First-principles data

Calculations on Cl1 Cs1 F2 (Pnnm) with PBEsol yield an average volume per atom of 26 Å3/atom.
Calculations on Ba1 Cr1 F8 Sr2 (P1̄) with r2SCAN+rVV10 yield an average volume per atom of 16 Å3/atom.
With MS1, we obtain for ordered BeSn₀.₅Si₀.₅Sb₂ (I4̄) an average volume per atom of 26 Å3/atom.
With PBEsol, we obtain for Li2Ba2BiSb (Imma) an average volume per atom of 31 Å3/atom.
Calculations on C1 Ga2 N1 V6 (C2/m) with r2SCAN yield an average volume per atom of 12 Å3/atom.
With MACE-MPA-0 (machine-learned potential), we obtain for Ca1 O4 Y2 (Cmcm) an average volume per atom of 14 Å3/atom.
With PBEsol+U, we obtain for Cu2 Ge2 Pr1 (I4/mmm) an average volume per atom of 17 Å3/atom.
Calculations on Cs2CaCdI6 (P-3m1) with PBEsol yield an average volume per atom of 42 Å3/atom.
With r2SCAN, we obtain for Mg1 Se2 Te1 Zn2 (Imm2) an average volume per atom of 26 Å3/atom.
With MACE-MPA-0 (machine-learned potential), we obtain for Ni2 Pu2 Sn1 (P4/mbm) (remark: not the ground state) an average volume per atom of 20 Å3/atom.
With PET-OMAD-S (machine-learned potential), we obtain for ordered Hf₀.₅Ti₀.₅WAs₂ (Cm) an average volume per atom of 17 Å3/atom.
With r2SCAN+D3(BJ), we obtain for yttrium monosilicide (YSi) (Cmcm) an average volume per atom of 21 Å3/atom.
Experimentally, CuInSe2 (I-42d) has a volume of 24.26 Å³/atom (diffraction). Calculations on chalcopyrite CuInSe2 (I-42d) with r2SCAN+D3(BJ) yield an average volume per atom of 24 Å3/atom.
Calculations on Co1 Hf2 Si2 (C2/m) with PBEsol yield an average volume per atom of 15 Å3/atom.
With SevenNet-0 (machine-learned potential), we obtain for Mg4ZnNi3O8 (P-6m2) an average volume per atom of 11 Å3/atom.
Calculations on ordered Hf₀.₂₅Zr₀.₇₅IrSb (P4̄2m) with HSE06 yield an average volume per atom of 21 Å3/atom.
With PBEsol, we obtain for Al3 Co1 Rh2 (P4/mmm) an average volume per atom of 13 Å3/atom.
Experimentally, SrV2O6 (Pnma) has a volume of 12.49 Å³/atom (diffraction). With MS2, we obtain for strontium metavanadate (SrV₂O₆) (C2/m) an average volume per atom of 13 Å3/atom.
With r2SCAN, we obtain for Ag2 Sb1 Se1 Te2 (Cmc2₁) an average volume per atom of 31 Å3/atom.
Calculations on FePd8 (I4/mmm) with r2SCAN yield an average volume per atom of 15 Å3/atom.
With r2SCAN+D3(BJ), we obtain for Ca1 Mg1 P2 Se6 (R3) an average volume per atom of 25 Å3/atom.
Calculations on Ti4SiC2As (P-6m2) with SevenNet-l3i5 (machine-learned potential) yield an average volume per atom of 13 Å3/atom.
With r2SCAN, we obtain for Au2 Cu1 Ni1 Sn2 (Immm) an average volume per atom of 18 Å3/atom.
With r2SCAN, we obtain for Ti3W4 (R-3m) an average volume per atom of 16 Å3/atom.
With r2SCAN, we obtain for ordered Ta₀.₅Nb₀.₅Rh₃ (P4/mmm) an average volume per atom of 14 Å3/atom.
Calculations on C2 Nb1 V2 (R3̄m) with SevenNet-0 (machine-learned potential) yield an average volume per atom of 11 Å3/atom.
Calculations on As1 Au2 K1 O4 (I4̄2m) with optB86b-vdW yield an average volume per atom of 15 Å3/atom.
When ZnWO4 (P2/c) is measured, the volume is 11.07 Å³/atom (293 K, diffraction). Calculations on zinc tungsten oxide (ZnWO₄) (P2₁/c) with HSE06 yield an average volume per atom of 11 Å3/atom.
Calculations on Hf1 Ni2 Si2 (P4/nmm) with PBEsol yield an average volume per atom of 13 Å3/atom.
With SCAN, we obtain for SnGeSi6 (P-42m) an average volume per atom of 22 Å3/atom.
Calculations on SrRuPF (P4/nmm) with PBEsol yield an average volume per atom of 17 Å3/atom.
With HISS, we obtain for Cr3OsS4 (P-1) an average volume per atom of 14 Å3/atom.